formula, symmetry, case, experiment, functional, result
CrB-type HfPt, -, -, formation enthalpy = -226 kJ/mol (experimental value quoted from Gachon et al.), LAK, ΔH_f -1.21 eV per atom
fluorite cadmium difluoride, -, -, "Debye temperature = 337 K (fluorite, from elastic constants)", B3LYP, Debye temperature 310 K
chalcopyrite zinc tin diarsenide, I-42d, -, volume = 25.04 Å³/atom (diffraction), vdW-DF3-opt2, mean atomic volume 25.6 Å^3/atom
corundum-type Mg4Ta2O9, -, structure relaxed at the r²SCAN level, -, G0W0@r2SCAN, calculated smallest direct gap 6.94 eV